1. Hg2Zn4S5Se (R3m), (0001) in-plane biaxial strain of +2%: HSE computed smallest direct gap 1.555 eV, energy relative to the unstrained cell 6.443 meV/atom, mean in-plane stress, positive in tension 2.255 GPa
2. Ba3Lu4O9 (R32), (0001) in-plane biaxial strain of -2%: r²SCAN computed smallest direct gap 3.638 eV [measured: unstrained Ba3Lu4O9 (R3): band gap = 5.64 eV (powder, diffuse reflectance)]
3. Mg2HfTiO6 (R3), +1.5% uniaxial strain parallel to [0001]: GGA-PBEsol computed smallest direct gap 3.770 eV
4. AlGaP2O8 (C2): GGA-PBEsol computed smallest direct gap 4.940 eV